Calculated properties

| compound | symmetry | case | theory | remark | result | experimental value |
|---|---|---|---|---|---|---|
| W2MoSi6 | C222 | neutral Mo vacancy, 36-atom cell, from the pure elements | RPBE | doubtful: it includes the strain energy of another functional's geometry | formation energy 2.39 eV | - |
| Pd3YN2I2 | No. 9 | substitutional Br on the I site (3-fold site), 1 of 8 replaced | r²SCAN+rVV10 | doubtful: it includes the strain energy of another functional's geometry | substitution energy -0.29 eV | - |
| ZrTi3O8 | Pm | Ta substituting for Ti (site 3 of 3), 1 in 6 | PBEsol | - | substitution energy 1.31 eV | - |
| Sn2AgCo | No. 31 | (010) slab, 6.9 Å thick film | WC | - | N(E) within ~0.2 eV of EF 0.902 states/eV per atom | - |
| Ag2PdSn | Pmmn | (001) surface, 10.3 Å film | PBE | doubtful: it includes the strain energy of another functional's geometry | E_surf 0.68 J/m² | - |
| BiYSSe2 | No. 160 | 2D sheet, 3-layer stack | PET-OMat-S+D3(BJ) (machine-learned potential) | - | energy of cleavage 0.39 J/m² | - |
| rutile MgF2 | P42/mnm | (110) surface, 13.1 Å film | PBEsol | - | mean nearest-neighbor separation 1.954 Å; slab thickness between the outermost nuclei 12.51 Å; shortest interatomic distance d_min 1.898 Å | - |
| PtSnSe4 | - | neutral Se vacancy defect (next to 1 Pt and 2 Sn) in a sheet, 36-atom simulation cell, biaxially strained in-plane by -2%, relative to the pure elements | MACE-MPA-0 (machine-learned potential) | - | formation energy 1.02 eV | - |
| ordered MgI1.25Br0.75 | No. 8 | 2D sheet, 2-layer stack | rSCAN | - | calculated bandgap 4.28 eV | - |
| ordered W0.5Mo0.5Si2 | No. 12 | (100) slab, 15.6 Å thick film | PET-MAD-S 1.6 (machine-learned potential) | - | E_surf 2.14 J/m² | - |
| Al2PAs | R3m | Sn substituting for Al (next to 3 As and 1 P), 1 in 14 | PBEsol | - | substitution energy 1.74 eV | - |
| Rh2O3(II)-type In2O3 | - | substitutional Ga on the In site, x_Ga = 12.5% | PBEsol | - | lattice parameter along the a axis 7.921 Å; cell length b 5.454 Å; c-axis lattice parameter 5.550 Å; doped-site bond distance d_avg, averaged over the 6 nearest neighbours 2.049 Å; lattice volume change on a per-atom basis -3.180 % | - |
| B3AlP4 | No. 115 | substitutional Se on the P site (next to 4 B), x_Se = 25% | mBJ | - | calculated widest band gap in the vicinity of the Fermi level 0.555 eV; calculated electronic gap between occupied and empty levels 0.000 eV | - |
| MoS2 | - | substitutional Bi on the Mo site in a sheet, 1 of 12 replaced | PBE | - | substitution energy 5.66 eV | - |
| α-quartz SiO2 | P3121 | (0001) surface, 9.2 Å film | HSEsol | - | electron affinity χ 4.36 eV | SiO2 (amorphous): electron affinity = 0.9 eV (298 K) |
| Ge2RhVTe6 | R3 | sheet, 1 layer | PBE+D3(BJ) | - | N(E) within ~0.2 eV of EF 0.552 states/eV per atom; spin polarization around the Fermi energy 86.00 %; maximum atom-resolved spin moment 1.956 μ_B | - |
| Ag | - | (001) slab, 8.3 Å thick film | PET-MAD-S 1.6 (machine-learned potential) | - | E_surf 1.04 J/m² | Ag (Fm-3m): mean surface energy = 1.14 J/m² |
| Fe2CoNi | Pmmm | (110) surface, 4.0 Å film | PBEsol | - | E_surf 2.43 J/m² | - |
| ordered Sn0.5Ge0.5 | No. 194 | - | r²SCAN+SOC | doubtful: it includes the strain energy of another functional's geometry | formation energy 0.31 eV atom⁻¹ | - |
| ZnGeO3 ilmenite | - | substitutional Si on the Ge site, 1 of 8 replaced | PW91 | doubtful: it includes the strain energy of another functional's geometry | substitution energy -3.06 eV | - |
| CaCl2 | No. 225 | (110) slab, 11.7 Å thick film | r²SCAN+D3(BJ) | - | electron affinity χ 1.46 eV | - |
| PtHfS4 | No. 10 | - | PBE0@PBE | - | calculated bandgap 1.85 eV | - |
| B1 LiCl | - | (110) slab, 3.6 Å thick film | LAK | - | calculated bandgap 5.90 eV | bulk LiCl (NaCl structure, Fm-3m): band gap = 9.4 eV |
| PtZr2Se2S4 | - | 2D sheet | MS2 | - | VBM depth below vacuum 6.29 eV | - |
| AlCuCo | No. 107 | - | MACE-MPA-0 (machine-learned potential) | - | cell volume per atom 11.8 Å³ per atom | - |
| zinc-blende AlN | - | - | PBE0@PBE | - | calculated lowest direct bandgap 5.973 eV | AlN (F-43m): smallest direct gap = 5.93 eV (film, spectroscopic ellipsometry) |
| MoTaZr | No. 65 | - | PBE | - | N(E) within ~0.2 eV of EF 1.147 states/eV per atom | - |
| Ti4AlSi3 | I4/mmm | Ga substituting for Si (next to 2 Al, 2 Si and 8 Ti), 1 in 12 | PBEsol | - | N(E) within ~0.4 eV of EF 0.636 states/eV per atom | - |
| hexagonal La2O2S | No. 164 | (10-11) slab, 12.4 Å thick film | r2SCAN | - | electron affinity χ 1.74 eV | - |
| O3-ScNaO2 | - | substitutional Mg on the Sc site, 1 of 7 replaced | PBEsol | - | lattice parameter along the a axis 3.138 Å; c-axis lattice parameter 16.22 Å; doped-site bond distance d_avg, averaged over the 6 nearest neighbours 2.146 Å; lattice volume change on a per-atom basis -0.568 % | - |
| ordered Si0.5Ge0.5 | No. 44 | neutral Si vacancy defect (site 3 of 5), in the silicon-rich limit, using a cell of 30 atoms | SevenNet-l3i5 (machine-learned potential) | - | formation energy 1.82 eV | - |
| Hf3CN2 | No. 139 | (110) slab, 4.6 Å thick film | r2SCAN | - | N(E) within ~0.2 eV of EF 0.440 states/eV per atom | - |